Computed values

Formula, Symmetry, System, Theory, Remark, Result, experiment
orthorhombic Mo3Ti5, Pmm2, "neutral B interstitial defect (B_i), 32-atom cell", r²SCAN+SOC, -, density of states N(E) averaged over approximately E_F ± 0.4 eV 1.224 states/eV per atom, -
MgHg3SeTe3, Pmm2, -, HSEsol, -, hole effective mass (harmonic mean over directions) 0.370 m₀, -
TiMo2Al2, P4/mbm, "(100) surface, 6.7 Å film", TM, -, work function φ 4.3 eV, -
tetragonal AgCu4Zn5 (110), P4/mmm, 6.0 Å film, r²SCAN+D3(BJ)-ATM, -, density of states N(E) averaged over approximately E_F ± 0.2 eV 0.344 states/eV per atom, -
orthorhombic Pd2S3, Pmmn, "neutral Pd-site vacancy (V_Pd), 30-atom cell", HSE06+D3(BJ), -, calculated largest energy gap near the Fermi level 1.040 eV, -
tetragonal CuIr2Nb, I4/mmm, -, hybrid DFT (HSE06), -, elastic constant C33 367.9 GPa; elastic constant C44 151.7 GPa; VRH Poisson's ratio 0.321, -
Cr, Im-3m, "Cu substituting for Cr, 1 in 32", hybrid DFT (HSE06), -, substitution energy 1.7 eV, -
Cr2GaC MAX phase, P63/mmc, -, hybrid DFT (HSE06), -, density of states N(E) averaged over approximately E_F ± 0.4 eV 0.343 states/eV per atom, -
monoclinic AuCoS2, P2/c, -, MACE-MPA-0 (machine-learned potential), -, bulk modulus B_0 96 GPa, -
Ca6NiSb2, P-62m, "(10-10) surface, 14.2 Å film", DFT (PBEsol), -, calculated bandgap 0.0 eV, -
BaHf3N4, P63/mmc, "Cl substituting for N (3-fold site), 1 in 24", mBEEF, doubtful: it includes the strain energy of another functional's geometry, substitution energy 2.0 eV, -
NiAuIn2, -, "(11-20) film, about 8 Å thick, with Ag for the outermost In", DFT (r2SCAN), -, density of states N(E) averaged over approximately E_F ± 0.2 eV 0.400 states/eV per atom, -
tetragonal cadmium gallium oxide, P-42m, "neutral Cd-site vacancy (V_Cd), 28-atom cell", DSH, doubtful, calculated largest energy gap near the Fermi level 3.329 eV, "undoped CdGa2O4 (Fd-3m): band gap = 3.5 eV (powder, diffuse reflectance)"
HfZrAl3, C2, -, DFT (PBEsol), -, V/N 18 Å3/atom, -
monoclinic PSbSnSr2, Cm, -, LAK, -, hole effective mass (harmonic mean over directions) 0.286 m₀, -
orthorhombic Br3ClPdTl2, Amm2, "neutral Br-site vacancy (V_Br) (site 2 of 2), 28-atom cell, from the pure elements", DFT (r2SCAN), -, E_f 2.1 eV, -
monoclinic Ga3PdSn (010), P2_1/m, 3.9 Å film, DFT (PBEsol), -, E_surf 0.7 J/m², -
triclinic MoN3Sr, P1, "Ge incorporated on the N sublattice (Ge_N) (site 4 of 6), 1 in 18", DFT (r2SCAN), -, lattice parameter a 3.666 angstrom; lattice parameter b 6.440 angstrom; lattice constant c 6.858 angstrom; avg. dopant–NN distance 2.303 angstrom; relative change in volume per atom 4.796 %, -
PdNi, P3m1, "(11-20) surface, 5.3 Å film", hybrid DFT (HSE06), "doubtful: the run may have ended in a false, metastable or unconverged electronic or spin state", net spin moment 0.6 μB/atom, -
MoAl5, P6322, "Zr substituting for Mo, 1 in 8", AM05, -, density of states N(E) averaged over approximately E_F ± 0.4 eV 0.253 states/eV per atom, -
epsilon-indium sulphide, -, "Si incorporated on the In sublattice (Si_In), 1 in 12", PBEsol+D3(BJ), -, calculated energy of the lowest unoccupied state relative to the highest occupied state 0.000 eV, -
Pd2SnSe3, P-3, "neutral Pd interstitial, 36-atom cell, from the pure elements", hybrid DFT (HSE06), doubtful: it includes the strain energy of another functional's geometry, E_f -0.7 eV, -
MgZnO2, P-421m, "neutral Zn vacancy (site 1 of 2), 32-atom cell", TASK, -, net μ_spin per cell 1.993 Bohr magnetons; maximum local spin moment 0.440 Bohr magnetons, -
orthorhombic O8Si2SnTi, Pmmm, -, DFT (PBEsol), -, m_e* 0.88 m₀, -
monoclinic ordered PbSn2Zn0.5Hg0.5Se4, C2/m, -, DFT (r2SCAN), -, mass density 7.051 g/cm^3; ⟨d_NN⟩ 2.914 angstrom; lattice parameter a 14.53 angstrom; lattice parameter b 8.438 angstrom; lattice constant c 8.365 angstrom; β angle of the conventional unit cell 124.9 degrees, -
trigonal AlHf3Mn8, P3m1, -, DFT (PBEsol), -, lattice parameter a 4.777 angstrom; lattice constant c 7.925 angstrom, -
tetragonal MgSc4Y5 (101), P4/mmm, 10.2 Å film, HSEsol, doubtful: it includes the strain energy of another functional's geometry, E_surf 1.1 J/m², -
tetragonal ordered Zr0.8Ti0.2In (110), P4/mmm, 6.5 Å film, r²SCAN+SOC, doubtful: it includes the strain energy of another functional's geometry, E_surf 1.4 J/m², -
rhombohedral O2ScY, R-3m, "vanadium incorporated on the Sc sublattice, 1 in 7", r²SCAN+rVV10, "doubtful: the moment doesn't fit the electron count, so bands are partly filled on this k-mesh", net μ_spin per cell 1.892 Bohr magnetons; maximum local spin moment 1.488 Bohr magnetons, -
Sr6Se2Te3S, Cm, -, DFT-LDA, doubtful: it includes the strain energy of another functional's geometry, heat of formation -2.1 eV per atom, -
monoclinic Au8CaPd4, C2/m, "neutral Au interstitial (Au_i), 26-atom cell, from the pure elements", hybrid DFT (HSE06), doubtful: it includes the strain energy of another functional's geometry, E_f 1.5 eV, -
tetragonal FeRh2S4, I4_1/amd, -, DFT-LDA, -, density of states N(E) averaged over approximately E_F ± 0.4 eV 0.565 states/eV per atom, -